compound  symmetry  case  method  remark  result  expt.
IrNiSi<sub>4</sub>  R-3m  -  MACE-MPA-0 (machine-learned potential)  -  Hill shear modulus 37.42 GPa; E<sub>Hill</sub> 104.5 GPa; elastic constant C<sub>11</sub> 199.8 GPa; elastic constant C<sub>12</sub> 139.8 GPa; elastic constant C<sub>13</sub> 148.6 GPa; elastic constant C<sub>33</sub> 269.2 GPa  -
SrAg<sub>2</sub>Hg  Cmcm  -  r2SCAN+SOC  -  mean density of states in a window of roughly ±0.2 eV centred on E<sub>F</sub> 0.401 states/eV per atom  -
Be<sub>2</sub>Os  P6<sub>3</sub>/mmc  -  SCAN  -  mean density of states in a window of roughly ±0.4 eV centred on E<sub>F</sub> 0.485 states/eV per atom  -
Pb<sub>2</sub>SbVO<sub>6</sub>  Amm2  -  DFT (PBE)  doubtful  c lattice constant 8.123 angstrom  -
MnFe<sub>2</sub>CoGe<sub>2</sub>  P3m1  -  DFT (PBEsol)  -  volume 11 Å³/atom  -
NiPt3Si4  Pm  +3% biaxial strain in the (100) plane, other dimensions held  SevenNet-0 (machine-learned potential)  -  strain-induced change in total energy 26.19 meV/atom; avg. in-plane stress (+ = tension) 8.905 GPa  -
NaLi<sub>5</sub>P<sub>2</sub>  P3m1  (0001) in-plane biaxial strain of +1%  DFT (PBEsol)  -  theoretical smallest valence-to-conduction band gap at the same k-point 1.689 eV  -
Sr2TiNbO6  P4/mmm  -  DFT (PBEsol)  -  volume 12 Å³/atom  -
W<sub>3</sub>MoO<sub>12</sub>  Pmm2  -  DFT (PBEsol)  doubtful  directional harmonic mean hole mass ⟨1/m<sub>h</sub>*⟩⁻¹ 1.638 mₑ  -
Pb3HfNb2O9  Cmmm  -0.5% biaxial strain in the (001) plane  WC  -  volume 13 Å³/atom  -
AuInCr<sub>4</sub>S<sub>8</sub>  F-43m  ISPIN = 1  DFT (PBEsol)  -  a 9.827 angstrom; volumetric mass density 5.432 g/cm3; average nearest-neighbor distance 2.280 angstrom  -
NbZrC<sub>2</sub>  P3m1  -  DFT (PBEsol)  -  volume 14 Å³/atom  -
CaPbRu2O6  I-42m  -  DFT (r2SCAN)  -  mean density of states in a window of roughly ±0.2 eV centred on E<sub>F</sub> 0.325 states/eV per atom; electron spin polarization in an energy window around E<sub>F</sub> -81.44 %; largest atomic spin magnetic moment 1.442 μ_B  -
NiAs-type RhBi  -  -  DFT (PBE)  -  electronic DOS g(E<sub>F</sub>) 0.693 states/eV per atom; mean magnitude of the group velocity on the Fermi surface 5.960 10⁵ m/s  -
Sn<sub>2</sub>GeSiO<sub>8</sub>  Pm  (001) in-plane biaxial strain of +0.5%  PBE+D3(BJ)  -  directional harmonic mean hole mass ⟨1/m<sub>h</sub>*⟩⁻¹ 1.676 mₑ; strain-induced change in total energy 0.416 meV/atom; avg. in-plane stress (+ = tension) 1.295 GPa  -
HfSnS<sub>4</sub>  Cmmm  (001) plane strained biaxially by -2.4%, remaining dimensions unchanged  MACE-MPA-0 (machine-learned potential)  -  strain-induced change in total energy 13.25 meV/atom; avg. in-plane stress (+ = tension) -4.143 GPa  -
Fe3NiP4  Pm  -  SevenNet-l3i5 (machine-learned potential)  -  volume 11 Å³/atom  -
CrMnP<sub>2</sub>S<sub>6</sub>  C2  -  DFT-LDA  -  largest atomic spin magnetic moment 3.753 μ_B  -
cubic perovskite cesium trifluorozincate  -  -  DFT (r2SCAN)  -  volume 15 Å³/atom  -
bütschliite K<sub>2</sub>CaC<sub>2</sub>O<sub>6</sub>  -  -  DFT (PBEsol)  -  lowest ω<sub>opt</sub>(Γ) (< 0 if imaginary) 66.69 1/cm; average ε<sub>∞</sub> 2.612; orientationally averaged refractive index in the long-wavelength limit 1.616; birefringence Δn (n<sub>e</sub> − n<sub>o</sub>) -0.178  refractive index = 1.605 (at 589 nm, in the basal plane)
TiWO<sub>5</sub>  Pmc2<sub>1</sub>  (001) in-plane biaxial strain of -1%  DFT (PBE)  doubtful  directional harmonic mean hole mass ⟨1/m<sub>h</sub>*⟩⁻¹ 3.762 mₑ  -
SnGeS<sub>2</sub>Se<sub>2</sub>  Pm  +1.6% uniaxial deformation along [001]  DFT-LDA  -  strain-induced change in total energy 1.995 meV/atom; uniaxial tensile stress (negative in compression) 1.843 GPa  -
phosphorus(III) iodide  P6<sub>3</sub>  -  r2SCAN+D3(BJ)  -  a 7.102 angstrom; c lattice constant 7.386 angstrom; volumetric mass density 4.237 g/cm3; average nearest-neighbor distance 2.474 angstrom  a = 7.133, c = 7.414 Å, density = 4.18 g/cm³ (hexagonal, X-ray density)
chromium dibromide  C2/m  at a pressure of 1.5 GPa  rVV10  not the ground state; without LO-TO splitting  highest Γ-point phonon frequency 259 1/cm  -
WMoGeSi<sub>3</sub>  P4mm  (001) plane strained biaxially by +2%, remaining dimensions unchanged  DFT (r2SCAN)  -  mean density of states in a window of roughly ±0.2 eV centred on E<sub>F</sub> 0.086 states/eV per atom; strain-induced change in total energy 16.96 meV/atom; avg. in-plane stress (+ = tension) 9.473 GPa  -
Ga<sub>5</sub>Al<sub>2</sub>PAs<sub>6</sub>  R3m  -  GFN1-xTB (tight binding)  -  bulk modulus B<sub>0</sub> 54 GPa  -
TaWSSe<sub>3</sub>  P3m1  (11-20) plane strained biaxially by -3.6%, remaining dimensions unchanged  r2SCAN+rVV10  -  theoretical VBM–CBM gap 0.0 eV  -
TiCrCN  P4/mmm  -  DFT (PBEsol)  not the ground state  net magnetic moment μ 0.5 μ_B/atom  -
Zn<sub>2</sub>Sn<sub>2</sub>C<sub>3</sub>  R3m  -  revTPSS  -  mean density of states in a window of roughly ±0.2 eV centred on E<sub>F</sub> 0.143 states/eV per atom  -
KScZr<sub>2</sub>O<sub>6</sub>  Amm2  at a pressure of 4 GPa  DFT (PBEsol)  -  first-shell K bond distance (max.) 3.619 angstrom; volume strain ε<sub>V</sub> -2.827 %  -
CsCl-type PdTi  -  -  EAM (force field)  -  bulk modulus B<sub>0</sub> 150 GPa  -
Ag6Cr2O8BrCl  P4mm  -3% uniaxial strain along [100]  DFT-LDA  -  c lattice constant 5.278 angstrom; volumetric mass density 6.201 g/cm3; average nearest-neighbor distance 1.977 angstrom; shortest center-to-vertex distance in the Br coordination polyhedron 2.529 angstrom; first-shell Br bond distance (max.) 2.748 angstrom; mean ε<sub>trans</sub> 1.387 %  -